Calculated properties

Calculations on gamma-Ge3N4 (under biaxial strain of +0.75% in the (001) plane) with DFT-PBEsol yield a minimum optical phonon frequency ω_min at the Γ point (imaginary modes negative) of 142.8 1/cm.
Measurements on Co2Si (Pnma) at ambient pressure find a density of 7.28 g/cm³ (273 K). Calculations on hexagonal Co2Si (P6_3/mmc, hexagonal) (at p = 3 GPa) with DFT-PBE yield a lattice parameter a of 3.872 angstrom, a lattice parameter c of 4.865 angstrom, a density ρ of 7.672 g/cm³ and a ⟨dNN⟩ of 2.301 angstrom.
With HSE06@PBE, we obtain for tetragonal ordered In0.25Ga0.25Al0.5N (P-42m, tetragonal) (+2.25% shear, axes [110] and [001]) a calculated min. direct gap of 3.100 eV.
With PBE+D3, we obtain for Sn2S3Se (Pm) (+3% biaxial strain in the (100) plane) a calculated min. direct gap of 0.639 eV.
Calculations on rhombohedral CuZnO2 (R3m, rhombohedral) with DFT (LDA) (remark: doubtful: it includes the strain energy of another functional's geometry) yield an enthalpy of formation of -1.16 eV per atom.
With MACE-MPA-0+D3(BJ) (machine-learned potential), we obtain for orthorhombic SnCSi2O8 (Imm2, orthorhombic) an arithmetic mean of the Voigt and Reuss shear moduli of 32.30 GPa, an aggregate Young's modulus Y (VRH) of 89.31 GPa, an isotropic Poisson ratio (VRH) of 0.382, a longitudinal sound velocity vl (polycrystalline) of 6.349 km s⁻¹, a S-wave velocity of the polycrystalline material of 2.771 km s⁻¹ and a θD from the mean sound velocity of 427.4 K.
With DFT-PBE, we obtain for orthorhombic TiMo (Cmmm, orthorhombic) (uniaxial [010] strain of -0.5%) a mean density of states in a window of roughly ±0.2 eV centred on EF of 1.235 states/eV per atom, a mean carrier speed at the Fermi energy of 4.349 10⁵ m/s, a strain energy of 0.300 meV atom⁻¹ and a uniaxial normal stress (compression negative) of -0.798 GPa.
With TPSS, we obtain for hexagonal KHgAs (P6_3mc, hexagonal) (remark: doubtful: it includes the strain energy of another functional's geometry) an enthalpy of formation of -0.28 eV per atom.
Calculations on a two-dimensional structure of GeSb2Te4 with HSE06@PBE yield a CBM depth below vacuum of 3.98 eV.
With DFT-PBE, we obtain for trigonal Ga8N5P3 (P3m1, trigonal) (remark: doubtful: it includes the strain energy of another functional's geometry) an enthalpy of formation of 0.20 eV per atom.
Calculations on monoclinic ordered GeSe0.5Te0.5 (P2_1/m, monoclinic) (+2.4% shear, axes [010] and [100]) with DFT (LDA) yield a calculated bandgap energy of 0.00 eV.
Calculations on cubic VCoSi (F-43m, cubic) with DFT-PBE yield an average electron effective mass of 0.36 m₀.
With DFT-PBEsol, we obtain for cubic Ba2MnMoO6 (Fm-3m, cubic) (at p = 4.5 GPa) a calculated bandgap energy of 0.00 eV.
In the lab, TaPd3 (I4/mmm) shows a volume of 15.01 Å³/atom (diffraction). Calculations on TiAl3-type TaPd3 with EAM (force field) yield a volume of 15.7 Å^3/atom.
In the lab, LaInO3 (Pnma) shows a = 5.938, b = 8.214, c = 5.723 Å (295 K, X-ray diffraction, on the paper's own axes). Calculations on orthorhombic LaInO3 (Pnma, orthorhombic) with DFT-PBEsol yield a density ρ of 7.192 g/cm³, a ⟨dNN⟩ of 2.206 angstrom, a lattice parameter a of 5.946 angstrom, a b of 8.219 angstrom, a lattice parameter c of 5.701 angstrom and a shortest interatomic distance involving In of 2.162 angstrom.
Calculations on trigonal Ge2C (P3m1, trigonal) with DFT-PBEsol yield a lattice parameter a of 3.232 angstrom, a lattice parameter c of 19.79 angstrom, a density ρ of 5.833 g/cm³ and a d_min(Ge–first shell) of 1.980 angstrom.
Experimentally, unstrained Cs2HfI6 (Fm-3m) has a volume of 43.46 Å³/atom (diffraction). With RPBE, we obtain for vacancy-ordered double perovskite Cs2HfI6 (under biaxial strain of +2% in the (110) plane) a volume of 57.9 Å^3/atom.
Calculations on hexagonal ordered Hf0.5Ti0.5N (P-6m2, hexagonal) with SevenNet-l3i5 (machine-learned potential) yield a minimum optical phonon frequency ω_min at the Γ point (imaginary modes negative) of 163.7 1/cm.
With MACE-MPA-0 (machine-learned potential), we obtain for monoclinic ordered Cd0.25Zn0.75O (Cm, monoclinic) (under biaxial strain of -2% in the (100) plane) a volume of 13.2 Å^3/atom.
With DFT-PBEsol, we obtain for spinel MnCr2O4 a largest local magnetic moment (spin contribution) of 3.689 Bohr magnetons.
Calculations on Ba2AlNbO6 (Fm-3m) with r²SCAN+rVV10 yield a calculated min. direct gap of 3.485 eV.
Calculations on ZrW3Si4 (Pmm2) (+3% shear strain between [001] and [010]) with rSCAN yield a calculated bandgap energy of 0.00 eV.
In the lab, WN (P-6m2) shows a volume of 10.23 Å³/atom (diffraction). With PET-OMat-S (machine-learned potential), we obtain for hexagonal WN (P6_3/mmc, hexagonal) a volume of 10.3 Å^3/atom.
Calculations on monoclinic K2LaScTe4 (C2/m, monoclinic) (constrained to the K2LaYTe4 lattice) with DFT-PBE yield a calculated bandgap energy of 1.17 eV.
With HSE06@PBE, we obtain for monoclinic Sn2LaTaO6 (C2/m, monoclinic) a calculated bandgap energy of 2.42 eV.
With DFT-PBEsol, we obtain for Mg3O2Se (P-3m1) a volume of 12.7 Å^3/atom.
With PET-OMat-S (machine-learned potential), we obtain for Co3Au (Pm-3m) (+4.5% uniaxial strain along [111]) a volume of 13.0 Å^3/atom.
With DFT-PBE, we obtain for orthorhombic Na2AuP (Cmcm, orthorhombic) (uniaxial [001] strain of +1%) (remark: without LO-TO splitting) a highest Γ-point phonon frequency of 331 1/cm.
Calculations on tetragonal Co2Fe2Ni (I4mm, tetragonal) with DFT (LDA) (remark: doubtful: it includes the strain energy of another functional's geometry) yield an enthalpy of formation of 0.10 eV per atom.
Calculations on tetragonal Ba3ZrTi2O9 (P4mm, tetragonal) (uniaxial [001] strain of -1%) with AM05 yield a calculated bandgap energy of 1.75 eV.
With DFT (LDA), we obtain for trigonal ZnPbPAs (P3m1, trigonal) (remark: without LO-TO splitting) a highest Γ-point phonon frequency of 300 1/cm.
With DFT (r2SCAN), we obtain for tetragonal PbBaZr2O6 (P4/mmm, tetragonal) (uniaxial [100] strain of -2%) a volume of 14.5 Å^3/atom.